WC gives Sb4P3I3 (Pm) (at 2 GPa) an electronic DOS in a window of about ±0.4 eV centered on the Fermi energy of 0.275 states/eV per atom.

Measurements on unstrained Fe (γ, Fm-3m) find an ordered moment of 0.7 μB (for Fe, neutron diffraction). vdW-DF-C09 predicts that elemental iron (I4/mmm) (-1% biaxial strain in the (001) plane) has an electronic DOS in a window of about ±0.4 eV centered on the Fermi energy of 1.234 states/eV per atom and a max. atomic spin moment ms of 1.453 Bohr magnetons.

In the lab, MgMn6Sn6 (P6/mmm) shows an ordered moment of 2.32 μB (powder, for Mn, 2 K, neutron diffraction). r²SCAN gives MgMn6Sn6 (P6/mmm) (spins alternating (10-11) planes) an electronic DOS in a window of about ±0.4 eV centered on the Fermi energy of 0.582 states/eV per atom and a max. atomic spin moment ms of 3.316 Bohr magnetons.

r²SCAN predicts that Bi2Se (P-3m1) (remark: doubtful) has an electronic DOS in a window of about ±0.4 eV centered on the Fermi energy of 0.440 states/eV per atom.